C3Br6 (P-1) by SOGGA -> m$_e$* 1.64 m_0
Hf$_2$TiSiC$_4$ (P3m1), P3m1 site ordering, fraction of unlike pairs = 30% by DFT-r2SCAN -> m$_h$* (harmonic average over directions) 2.239 m_0, total energy with respect to the P3m1 configuration with 20% unlike-atom pairs -17.81 meV per atom
AsOF (P4$_1$2$_1$2) by DFT-HSE06 -> calculated bandgap 3.5 eV
InY$_2$Pd$_3$ (P4/mmm) by PET-OMat-S (machine-learned potential) -> formation energy per atom -0.8 eV per atom
AgRu (Pm$\bar{3}$m) by PBEsol+DMFT -> max. long-lived d moment (PM state) 0.474 Bohr magnetons, largest unscreened (instantaneous) d-shell local moment 1.674 Bohr magnetons, m*/m$_{band}$ 1.455
ordered chalcopyrite zinc tin phosphide, (110) in-plane biaxial strain of +2% by DFT-HSE06 -> unit-cell edge length a 5.692 Å, cell length c 11.57 Å, mass per unit volume 4.363 g/cm³, mean NN distance 2.440 Å, distance from phosphorus to the closest atom in its first coordination shell 2.412 Å, d$_{max}$ from P to its first coordination shell 2.542 Å; vs expt.: unstrained ZnSnP2 (chalcopyrite, I-42d): a = 5.65, c = 11.3 Å (298 K), density = 4.52 g/cm³ (298 K, X-ray)
C$_6$H$_4$Br$_2$O$_2$Se (Pc), at 1.5 GPa by HSE06+D3(BJ) -> cell volume per atom 13 A^3/atom; vs expt.: C6H4Br2O2Se (Pc) at ambient pressure: volume = 13.96 Å³/atom (120 K, diffraction)
ZrSn3Se8 (Cm), on the lattice of ZrSn3S8 by rev-vdW-DF2 -> calculated bandgap 0.0 eV
HfPt$_7$ (I4/mmm) by GFN1-xTB (tight binding) (remark: without LO-TO splitting) -> ω$_{max}$(Γ) 137 cm-1
ordered Ga$_{0.5}$Al$_{0.5}$Se (I4/mcm), (001) in-plane biaxial strain of +1% by SCAN+rVV10 -> cell volume per atom 24 A^3/atom
Mg$_4$CdS$_4$Te (I4/m) by DFT (LDA) -> calculated minimum direct band gap 1.277 eV
Pb$_2$ScBiO$_6$ (R$\bar{3}$) by WC -> calculated minimum direct band gap 1.614 eV
Ta2Al (I4/mmm) by DFT-r2SCAN -> mass per unit volume 12.44 g/cm³, mean NN distance 2.827 Å, unit-cell edge length a 3.421 Å, cell length c 8.870 Å, ⟨d$_{NN}$⟩ (Ta site, 10-fold coordination) 2.858 Å; vs expt.: Ta2Al (P42/mnm): density = 12.774 g/cm³ (X-ray)
Pt4CuAl5 (P4/mmm) by rSCAN -> density of states within about 0.2 eV of the Fermi energy 0.268 states/eV per atom
In$_4$Al$_2$N$_5$P (P3m1) by r2SCAN+rVV10 -> density of states within about 0.4 eV of the Fermi energy 0.074 states/eV per atom
Sr$_4$Pd$_8$Bi$_3$Sb (Fmm2) by DFT-r2SCAN -> calculated bandgap 0.0 eV
niobium oxide dichloride (C2/m) by HSE06+D3 -> mass per unit volume 3.652 g/cm³, mean NN distance 2.187 Å, unit-cell edge length a 13.30 Å, b-axis lattice constant 3.812 Å, cell length c 6.687 Å, lattice angle β of the conventional cell 105.4 degrees
titanium (Pm$\bar{3}$n) by r2SCAN+SOC -> magnetic moment 0.8 μB/atom
CuCo$_2$CrO$_4$ (C2/m) by DFT-PBEsol -> cell volume per atom 10 A^3/atom
C$_6$Br$_6$ (P2$_1$/c), (100) in-plane biaxial strain of +0.75% by CHGNet 0.3.0+D3(BJ) (machine-learned potential) (remark: doubtful: it relaxed to a cell whose proportions differ from the given one's by over 8%) -> cell volume per atom 21 A^3/atom
Cu$_3$Ag$_6$In$_2$ (C2/m) by MACE-MPA-0 (machine-learned potential) (remark: without LO-TO splitting) -> ω$_{max}$(Γ) 155 cm-1
Si2HCl5 (P21/c), at 0.5 GPa by vdW-DF2 -> m$_e$* 2.47 m_0
BaHfTa$_2$O$_8$ (P$\bar{3}$m1) by vdW-DF-C09 (remark: without LO-TO splitting) -> ω$_{max}$(Γ) 982 cm-1
Ca$_2$In$_3$MnS$_8$ (R$\bar{3}$m) by SevenNet-l3i5 (machine-learned potential) -> formation energy per atom -0.9 eV per atom